Task: estimate the HSE06 hybrid DFT result for L12 AuCu3.
Answer: DOS within ~0.4 eV of EF 0.224 states/eV per atom

Task: estimate the PET-OMat-S (machine-learned potential) result for Cr3WMo2C6 (space group No. 156).
Answer: compression modulus 349 GPa

Q: What does r2SCAN+SOC give for a neutral Se-on-S antisite defect (site 5 of 6) in HgZn3S3Se (space group No. 160) (48-atom supercell, elemental reference states) (remark: doubtful: it includes the strain energy of another functional's geometry)?
A: The energy of formation is 0.2 eV.

Q: What does HSE06 hybrid DFT give for the Rb2PBr5(100) surface (space group No. 107) (15.4 Å thick film)?
A: The ionization energy is 6.3 eV.

Q: What does PET-OMat-S (machine-learned potential) give for Au2AgSn4 (space group No. 166)?
A: The elastic constant C44 is 12.07 GPa and the Poisson's ratio from the Hill-averaged bulk and shear moduli is 0.416.

Q: What does DFT (PBEsol) give for HfZr7N8O4 (space group Imm2) (remark: doubtful: it relaxed to a cell whose proportions differ from the given one's by over 8%)?
A: The volume per atom is 17 Å3/atom.

Q: What does DFT (PBEsol) give for K2MnI3Cl3 (space group No. 42)?
A: The E_f is -1.2 eV atom⁻¹.

Q: What does r2SCAN meta-GGA give for the VIrGa(10-10) surface (space group No. 189) (12.4 Å thick film) (remark: doubtful: the cells may be in different spin or electronic states, so their differences needn't come from the stated change)?
A: The DOS within ~0.2 eV of EF is 0.777 states/eV per atom.

Measurements on LaTaO4 (Cmc21) find a volume of 13.72 Å³/atom (diffraction).
Q: What does vdW-DF2 give for LaTaO4 (space group No. 88)?
A: The volume per atom is 15 Å3/atom.

Q: What does r2SCAN meta-GGA give for the V5Se4(101) surface (space group No. 87) (12.3 Å thick film)?
A: The shortest interatomic distance d_min is 2.340 angstrom.

Q: What does PET-OMAD-S (machine-learned potential) give for MgHg2Zn2Te5 (space group R3m)?
A: The elastic constant C44 is 11.81 GPa, the Poisson's ratio from the Hill-averaged bulk and shear moduli is 0.349, the longitudinal acoustic velocity (polycrystalline average) is 3.086 km/s, the polycrystalline shear wave velocity is 1.486 km/s and the θD from elastic constants is 157.2 K.

Q: What does PET-MAD-S 1.6 (machine-learned potential) give for a neutral Te interstitial in Y8ZnTe4Se3 (space group No. 166) (32-atom supercell, elemental reference states)?
A: The energy of formation is 0.9 eV.

Task: estimate the mTASK result for the (100) surface of SrBe2P2 (space group I4/mmm) (9.1 Å film).
Answer: ionization energy 3.8 eV

Q: What does HSE06 hybrid DFT give for the KInTe2(100) surface (space group No. 140) (4.3 Å thick film)?
A: The theoretical electronic band gap is 2.9 eV.

Q: What does WC give for Cs2CaZn2S4 (space group No. 12)?
A: The E_f is -1.3 eV atom⁻¹.

Task: estimate the optB88-vdW result for the (11-20) surface of Hf4C2AsS (space group P-6m2) (8.4 Å film).
Answer: DOS within ~0.2 eV of EF 0.468 states/eV per atom